Simulation summary

With DFT-r2SCAN, we obtain for TiTa3Os4Ir4Zn3Al (P-43m) a compression modulus of 273 GPa.
With DFT-r2SCAN, we obtain for orthorhombic Al$_{2}$TeO$_{6}$ (Pnma) a compression modulus of 198 GPa.
With DFT-r2SCAN, we obtain for Sc2Si2O7 (P43212) a compression modulus of 182 GPa.
With r2SCAN+rVV10, we obtain for trigonal Al$_{7}$Ga$_{2}$As$_{9}$ (P3m1) a compression modulus of 77 GPa.
With DFT-r2SCAN, we obtain for monoclinic NaSiBO$_{4}$ (Cc) a compression modulus of 92 GPa.
With DFT (LDA), we obtain for orthorhombic Re$_{2}$Nb$_{3}$TiB$_{4}$ (Amm2) a compression modulus of 310 GPa.
With r2SCAN+rVV10, we obtain for MgCdSe2 (I-42d) a compression modulus of 52 GPa.
Calculations on rhombohedral Bi$_{4}$TeSe$_{4}$S (R$\bar{3}$m) with r2SCAN+rVV10 yield a compression modulus of 33 GPa.
Calculations on triclinic V$_{2}$PdO$_{6}$ (P$\bar{1}$) with r2SCAN+U yield a compression modulus of 77 GPa.
With DFT-r2SCAN, we obtain for tetragonal BiPd$_{5}$RhMg$_{5}$ (P4/nmm) a compression modulus of 107 GPa.
With DFT-r2SCAN, we obtain for hexagonal SnFeNb (P$\bar{6}$2m) a compression modulus of 142 GPa.
Calculations on rhombohedral Sc$_{2}$Se$_{3}$ (R$\bar{3}$m) with r2SCAN+D4 yield a compression modulus of 34 GPa.
Calculations on Y8ZrN11 (P4mm) with DFT-r2SCAN yield a compression modulus of 140 GPa.
With DFT-r2SCAN, we obtain for Sr4Ti3GeO12 (Im-3m) a compression modulus of 191 GPa.
Calculations on orthorhombic Cu$_{2}$SiS$_{3}$ (Cmc2$_{1}$) with DFT-r2SCAN yield a compression modulus of 88 GPa.
Calculations on orthorhombic Co$_{2}$FeSi$_{3}$ (Pnma) with DFT-r2SCAN yield a compression modulus of 181 GPa.
With DFT-r2SCAN, we obtain for cubic Sn$_{4}$Co$_{7}$Zr$_{4}$ (P$\bar{4}$3m) a compression modulus of 150 GPa.
Calculations on Ba2OTe (P4/nmm) with DFT-r2SCAN yield a compression modulus of 38 GPa.
With DFT-r2SCAN, we obtain for monoclinic Ga$_{7}$AgGd$_{8}$O$_{24}$ (P2$_{1}$/m) a compression modulus of 183 GPa.
With DFT-PBEsol, we obtain for tetragonal NaSiTe$_{2}$ (P$\bar{4}$2$_{1}$c) a compression modulus of 10 GPa.
With DFT-r2SCAN, we obtain for monoclinic ZrS (C2/m) a compression modulus of 109 GPa.
Calculations on trigonal Pr$_{9}$NaSi$_{6}$O$_{24}$S$_{2}$ (P3) with DFT-r2SCAN yield a compression modulus of 113 GPa.
Calculations on tetragonal Pd$_{8}$Th (I4/mmm) with DFT-r2SCAN yield a compression modulus of 162 GPa.
Calculations on triclinic Sn$_{8}$Zn$_{16}$Si$_{8}$P$_{31}$H (P1) with DFT-r2SCAN yield a compression modulus of 74 GPa.
Calculations on cubic Ga$_{3}$BeCo$_{8}$WTa$_{3}$ (Pm$\bar{3}$m) with DFT-r2SCAN yield a compression modulus of 223 GPa.
In the lab, CoCr2O4 (Fd-3m) shows a bulk modulus of 209 GPa (powder, synchrotron XRD in diamond anvil cell). With DFT-r2SCAN, we obtain for spinel CoCr2O4 (Fd-3m) a compression modulus of 201 GPa.
With DFT-r2SCAN, we obtain for monoclinic HgAg$_{3}$Pd$_{4}$ (C2/m) a compression modulus of 138 GPa.
Calculations on MgSi2B12 (Imma) with DFT-r2SCAN yield a compression modulus of 174 GPa.
With DFT-r2SCAN, we obtain for rhombohedral PtRu$_{3}$ (R$\bar{3}$m) a compression modulus of 315 GPa.
Calculations on InNbMoO7 (P-3) with r2SCAN+rVV10 yield a compression modulus of 57 GPa.
Calculations on tetragonal AlRu$_{6}$ZrC$_{2}$ (P4/mmm) with DFT-r2SCAN yield a compression modulus of 274 GPa.
Calculations on rhombohedral Sr$_{3}$BaN$_{2}$Br$_{2}$ (R$\bar{3}$m) with DFT-r2SCAN yield a compression modulus of 47 GPa.